Computed values

| Crystal | Space group | System | Theory | Result | lab value |
|---|---|---|---|---|---|
| tetragonal LaRhAs (lanthanum rhodium arsenide) | I41md | (001) plane strained biaxially by -0.75% | r²SCAN | length of lattice vector a 4.176 Å; cell length c 15.07 Å; ρ 8.008 g/cc; nearest-neighbor distance averaged over all atoms 2.704 Å; minimum first-shell coordination distance d_min of Rh 2.456 Å; longest center-to-vertex distance in the Rh coordination polyhedron 2.473 Å | unstrained LaRhAs (I41md): a = 4.187, c = 14.95 Å (diffraction) |
| tetragonal VTiTaO6 (vanadium titanium tantalum oxide) | P42nm | - | r2SCAN+rVV10 | net spin moment 0.2 Bohr magnetons per atom | - |